With PBEsol, we obtain for tetragonal RbCaH2F in P4/mmm an enthalpy of formation of -1.43 eV per atom.
Calculations on cubic Ge6SiO8 in F-43m with WC yield a calculated smallest direct gap of 2.441 eV.
Calculations on hexagonal HfPt2Ga in P63/mmc ((11-20) in-plane biaxial strain of +1.5%) with PBEsol yield a lowest zone-centre optic mode frequency (negative when imaginary) of 60.71 1/cm.
Calculations on tetragonal Ga5AsSb4 in I-4m2 with PBEsol yield a volume of 27.3 Å³/atom.
Calculations on ε-elemental iron (+0.75% shear deformation between [0001] and [1-100]) with PBEsol yield a lowest zone-centre optic mode frequency (negative when imaginary) of 247.8 1/cm.
Calculations on tetragonal Li2Be2PSb in P4mm with PBEsol+D3 yield a hole effective mass (harmonic mean over directions) of 0.273 m_0.
Calculations on Cu2Hg2Sc2TeS5 in P1 with HISS+SOC yield a calculated band gap of 1.93 eV.
Calculations on cubic palladium monosilicide in Pm-3m with r²SCAN yield a volume of 14.0 Å³/atom. In the lab, PdSi (Pnma) shows a volume of 14.65 Å³/atom (diffraction).
With r²SCAN, we obtain for CrMnCoSi in F-43m (remark: doubtful: the run may have ended in a false, metastable or unconverged electronic or spin state) a density of states within about 0.2 eV of the Fermi energy of 0.323 states/eV per atom, a mean Fermi speed of 4.500 10⁵ m/s, a spin polarization P close to the Fermi level of 94.35 %, a shear modulus (VRH average) of 38.58 GPa, an E_VRH of 108.3 GPa and a c11 of 198.5 GPa.
With HISS+SOC, we obtain for tetragonal ScRuCoP2 in I-4m2 a density of states within about 0.2 eV of the Fermi energy of 0.252 states/eV per atom.
Calculations on rhombohedral Zn5S2Se2Te in R3m with HSE06 yield an enthalpy of formation of -0.82 eV per atom.
With r²SCAN, we obtain for wurtzite gallium(III) phosphide in P63mc an a of 3.840 angstrom, a c lattice constant of 6.335 angstrom, a ρ_calc of 4.134 g/cm³, a mean distance to the closest neighbouring atom of 2.357 angstrom, a minimum distance from P to its nearest neighbors of 2.357 angstrom and a longest P bond length in the first coordination shell of 2.368 angstrom. Experimentally, GaP (F-43m) has a density of 4.13 g/cm³ (theoretical density). Experimentally, GaP (P63mc) has a = 3.839, c = 6.34 Å (nanostructure, powder X-ray diffraction).
With r²SCAN, we obtain for delta-AuSn in P63/mmc (-0.5% uniaxial strain along [11-20]) (remark: doubtful: the k-mesh, or the interpolation on it, may be too coarse) a room-temperature resistivity of 11.8 uOhm cm. Experiment gives unstrained AuSn (P63/mmc) a resistivity of 8 μΩ cm (298 K).
With MACE-MPA-0 (machine-learned potential), we obtain for tetragonal VMo5Ge2 in P-4m2 (remark: without LO-TO splitting) a highest-frequency Γ mode without LO–TO splitting of 260 1/cm.
Calculations on tetragonal sodium tetrachloroindate in I-4 with LDA yield an enthalpy of formation of -1.44 eV per atom.
With PBEsol, we obtain for GaSb4P2As3 in I-4m2 a lowest zone-centre optic mode frequency (negative when imaginary) of -34.10 1/cm.
Calculations on cubic LiNbOsSi in F-43m with HSE06 yield a calculated band gap of 0.75 eV.
Calculations on trigonal WMoSi2C4 in P3m1 with vdW-DF-cx (remark: doubtful: it includes the strain energy of another functional's geometry) yield an enthalpy of formation of 0.18 eV per atom.
Calculations on tetragonal SrCaS2 in P4/mmm ((001) in-plane biaxial strain of -1.5%) with r²SCAN+D3(BJ) yield an energy difference ΔE with respect to the unstrained lattice of 5.896 meV/atom and a direction-averaged in-plane stress σip (positive for tension) of -2.528 GPa.
Calculations on tetragonal KAuSe2 in P4/mbm with PBEsol yield an enthalpy of formation of -0.57 eV per atom.
With r²SCAN, we obtain for orthorhombic MgYScPt2 in F222 a density of states within about 0.4 eV of the Fermi energy of 0.632 states/eV per atom and a maximum phonon frequency at Γ (simulation cell) of 354.0 1/cm.
Calculations on monoclinic Y2Sc2Se3S in Pm with r²SCAN+rVV10 yield a volume of 21.3 Å³/atom.
Calculations on tetragonal Ti4IrAu in P4/mmm with r²SCAN yield a ρ_calc of 9.944 g/cm³, a mean distance to the closest neighbouring atom of 2.746 angstrom, an a of 3.037 angstrom, a c lattice constant of 10.51 angstrom and a mean distance d_avg of the 12 nearest atoms from the Au site of 2.908 angstrom.
With WC, we obtain for Cs3AuCl2 in I4/mmm a hole effective mass (harmonic mean over directions) of 0.794 m_0.